Simulation summary

In the lab, MnPtSn (F-43m) shows a volume of 20.48 Å³/atom (diffraction). At the r2SCAN level, half-Heusler MnPtSn shows an atomic volume of 19.9 Å³ per atom. According to r²SCAN+U, K2Fe3O4 (Ibam) has an enthalpy of formation of -1.45 eV atom⁻¹. According to r2SCAN, SnGe5Si (P-1) has an enthalpy of formation of 0.03 eV atom⁻¹. According to derived from the RPA on formation and cohesion (on r²SCAN's orbitals), Sr2LaTaO6 (Pc) has a formation energy per oxygen atom in the random phase approximation of -5.58 eV. According to r²SCAN+rVV10, ZnAl2GeSe6 (P1) has an atomic volume of 24.6 Å³ per atom. At the r²SCAN+D4 level, the (101) chalcopyrite ZnGeSb2 surface (I-42d) (remark: may be polar) shows an E_surf of 0.73 J/m^2. At the r²SCAN+rVV10 level, YAu3P2 (Fd-3m) shows a total magnetic moment per atom of 0.00 μB/atom. According to r²SCAN+rVV10, SbAsTe2Se (C2/m) has a total magnetic moment per atom of 0.00 μB/atom.